Calculated properties

Compound  Symmetry  Case  Theory  Remark  Result  experiment
fluorite-type lead(II) fluoride  -  -  RPBE  doubtful  reciprocal of the direction-averaged inverse hole effective mass 2.646 mₑ  -
niggliite (SnPt)  -  -  r2SCAN meta-GGA  -  density of electronic states g(E) within roughly 0.2 eV on either side of the Fermi level 0.346 states/eV per atom; mean carrier speed at the Fermi energy 10.34 10⁵ m/s  -
LaRuGa  P4/nmm  -  r2SCAN meta-GGA  -  resistivity–mean free path product in the basal plane 37.45 10⁻¹⁶ Ω m²; ρλ figure of merit for c-axis transport 41.40 10⁻¹⁶ Ω m²; VRH Poisson's ratio 0.311  -
rock salt strontium selenide  -  -  GW (G0W0@LDA)  -  theoretical electronic band gap 3.3 eV  optical gap 3.73 eV (NaCl type, 300 K, absorption edge)
Na4ClF3  Pm-3m  -  GGA-PBEsol  doubtful: the cell and its end members may not have kept one structure  excess enthalpy over a mechanical mixture of Fm-3m NaCl and Fm-3m NaF 117.8 meV/atom  -
RuHfN  P3m1  -  GGA-PBEsol  -  elastic-constant Debye temperature T_D 331.3 K  -
InGa2P3  I-4m2  on the lattice of InAl2P3  r2SCAN meta-GGA  -  CBM effective mass 0.14 mₑ  -
cadmium selenide (CdSe)  P6_3/mmc  -  PET-OMAD-S (machine-learned potential)  without LO-TO splitting  top zone-centre optical mode 159 1/cm  -
Pb4TeS3  Pm-3m  -  PET-OMAD-S (machine-learned potential)  doubtful: the cell and its end members may not have kept one structure  excess enthalpy over a mechanical mixture of Fm-3m PbTe and Fm-3m PbS 67.11 meV/atom  -
B3 zinc oxide  -  +1% isotropic strain within the (001) plane  WC  -  CBM effective mass 0.11 mₑ  unstrained ZnO (P63mc): electron mass 0.26 m_e (average over directions if wurtzite)
MoWTiC2  R3m  -  PET-MAD-S 1.6 (machine-learned potential)  -  compression modulus 243 GPa  -
calcium magnesium nitride (CaMg2N2)  P-3m1  -  PET-OMat-S+D3(BJ) (machine-learned potential)  -  mean atomic volume 13 A^3/atom  -
delafossite copper indium oxide  -  -  GGA-PBEsol  -  a 3.299 angstrom; c lattice constant 17.27 angstrom; density 6.436 g/cm³; average nearest-neighbor distance ⟨d_NN⟩ 1.912 angstrom; minimum first-shell distance around In 2.178 angstrom; longest In–neighbour distance in the first coordination sphere 2.178 angstrom  a = 3.292, c = 17.388 Å (diffraction)
cesium chloride (CsCl)  R-3m  -  PET-OMAD-S (machine-learned potential)  -  polycrystalline longitudinal sound velocity 2.774 km s⁻¹; polycrystalline transverse sound velocity 1.589 km s⁻¹; elastic-constant Debye temperature T_D 163.0 K  CsCl (CsCl structure, Pm-3m): Debye temperature 174 K (0 K, calorimetric, low-temperature limit, low-temperature specific heat); CsCl (CsCl type, Pm-3m): longitudinal speed of sound 2.82 km/s (286 K, Hill average from single-crystal constants, ultrasonic pulse), transverse speed of sound 1.586 km/s (298 K, Hill average from single-crystal constants, ultrasonic pulse)
AlB2-type magnesium diboride  P6/mmm  -  r2SCAN meta-GGA  doubtful: it includes the strain energy of another functional's geometry  formation energy per atom -0.2 eV/atom  formation enthalpy -13.3 kcal/mol (298 K)
ruthenium disulfide (RuS2)  P4_2/mnm  -  GGA-PBEsol  -  mean atomic volume 17 A^3/atom  RuS2 (Pa-3): volume 14.72 Å³/atom (diffraction)
Lu2InN3  P-3m1  -  GGA-PBE  -  formation energy per atom -1.1 eV/atom  -
ZrCo2Si2  I4/mmm  at a pressure of 15 GPa  GGA-PBEsol  -  second-order elastic constant C33 441.0 GPa; second-order elastic constant C44 151.0 GPa; VRH Poisson's ratio 0.273; polycrystalline longitudinal sound velocity 7.949 km s⁻¹; polycrystalline transverse sound velocity 4.444 km s⁻¹; elastic-constant Debye temperature T_D 637.7 K  -
CSi2  P3m1  -  GFN1-xTB (tight binding)  -  mean atomic volume 14 A^3/atom  -
GeSiC2  P-6m2  sheared by +0.75% between the [11-20] and [0001] axes  PBE+D3  -  theoretical electronic band gap 1.6 eV  -
zinc blende mercury selenide  F-43m  at a pressure of 4 GPa  GGA-PBEsol  -  theoretical electronic band gap 0.0 eV  HgSe (F-43m) at ambient pressure: band gap 0.0 eV (zero-gap material)
Al6Ag  R-3  -  r2SCAN meta-GGA  -  mean atomic volume 16 A^3/atom  -
Hg2TeS  P-4m2  -  DFT-LDA  -  excess enthalpy over a mechanical mixture of F-43m HgTe and F-43m HgS 30.93 meV/atom  -
hcp yttrium  -  -  MEAM (force field)  -  compression modulus 45 GPa  bulk modulus 40 GPa (hcp, equation of state fit)